* Fe5Ga (Cmmm): PBEsol (remark: without LO-TO splitting) top zone-centre optical mode 318 cm-1
* Hf$_{2}$YN$_{3}$, thin (11$\bar{2}$0)-oriented layer, roughly 10 angstroms thick, using the ordered phase's crystallographic axes: SG4 near-Fermi-level density of states (DOS, window half-width ≈ 0.2 eV) 0.447 states/eV per atom
* ordered Cd$_{0.25}$Hg$_{0.75}$S (Pmn2$_{1}$), Bi$_\text{Cd}$ defect, sublattice concentration 1/4: PET-OMat-S (machine-learned potential) substitution energy E$_{sub}$ 1.1 eV
* Ir$_{4}$BaSi$_{4}$ (I4/m): r2SCAN+SOC (remark: doubtful: it includes the strain energy of another functional's geometry) formation energy -0.8 eV per atom
* Ga$_{2}$GeO$_{5}$ (Pnnm), vanadium substituting for Ge, sublattice concentration 1/4: r2SCAN+rVV10 total magnetic moment per cell 1 μB
* La$_{2}$Sr(10$\bar{1}$1) (P$\bar{3}$m1), 18.6 Å thick film: HSE06 workfunction 2.6 eV
* NbW2Mo (Fm-3m): HISS Poisson's ratio (Voigt–Reuss–Hill average) 0.320
* ZnCdSSe (P$\bar{4}$m2), Cu$_\text{Zn}$ defect (next to 4 S), sublattice concentration 1/8: PBEsol (remark: doubtful: the moment doesn't fit the electron count, so bands are partly filled on this k-mesh) calculated maximum gap around the Fermi energy 0.884 eV, calculated HOMO-LUMO gap 0.000 eV; vs lab value: Cd0.5Zn0.5S0.5Se0.5 (wurtzite, P63mc): band gap 2.43 eV (film, 300 K, optical transmission)
* GeSi$_{6}$C(11$\bar{2}$0) (R3m), 9.2 Å thick film: PBEsol near-Fermi-level density of states (DOS, window half-width ≈ 0.2 eV) 0.279 states/eV per atom
* AsP (P2/m), two-dimensional crystal, 3-layer slab: optB88-vdW workfunction 4.4 eV
* Ag9In2Bi (P4/mmm), neutral Ag vacancy (site 2 of 4), 24-atom cell, from the pure elements: PET-OMat-S (machine-learned potential) defect formation enthalpy ΔH$_{f}$ 0.5 eV
* Ni$_{2}$Co$_{3}$Fe$_{5}$ (C2/m): EAM (force field) bulk elastic modulus 163 GPa